HSE06@PBE run on Cd2SeS (Pmn21), +1.5% biaxial strain in the (001) plane finished: calculated smallest direct gap = 1.461 eV
PBEsol run on MgCdH3F (Amm2, #38), on the lattice of MgHgH3F finished: calculated smallest direct gap = 2.085 eV
r²SCAN+SOC run on SrTaNO2 (C2/m) finished: calculated smallest direct gap = 1.390 eV [experiment: SrTaNO2 (I4/mcm): optical gap 2.1 eV (powder, diffuse reflectance onset)]
LDA run on InTe (P-6m2), on the lattice of InSe (remark: doubtful: the gap is so narrow that the bands may be crossed or inverted) finished: calculated smallest direct gap = 0.940 eV [experiment: unstrained InTe (I4/mcm): band gap 0.22 eV (polycrystal, optical absorption)]